According to r²SCAN, RbZn2VMoO8 (space group P-1) has a heat of formation of -2.1 eV atom⁻¹. According to r²SCAN, Li3VO4 (lithium orthovanadate) (space group I-42m) has a heat of formation of -2.5 eV atom⁻¹. At the r2SCAN+rVV10 level, the (203) facet of GdBi6Ge5SbTe14 (space group Cm) shows a surface energy σ of 0.4 J m⁻². According to r2SCAN+rVV10, the (131) facet of LiMgZn12AlGeF32 (space group P1) has a surface energy σ of 0.7 J m⁻². According to r²SCAN, Na2ThOs4Si2P2 (space group P4/nmm) has a modulus of rigidity (G) of 58 GPa and a modulus of elasticity of 149 GPa. At the HSE level, Na3CuCdMo3O12 (space group Ia-3) shows a computed bandgap of 2.4 eV. Experiment gives MoTe2 (P63/mmc) a smallest direct gap of 1.03 eV (room-temperature photoluminescence) and a band gap of 1.0 eV (indirect, bulk). According to HSE, 2H-molybdenum ditelluride has a computed smallest valence-to-conduction band separation at the same k-point of 1.40 eV and a computed Eg^SOC of 1.15 eV. According to r2SCAN+rVV10, the (102) facet of WMoO6 (space group P21) has a VBM depth below vacuum (semi-local functional) of 9.01 eV and a χ (semilocal DFT) of 6.76 eV.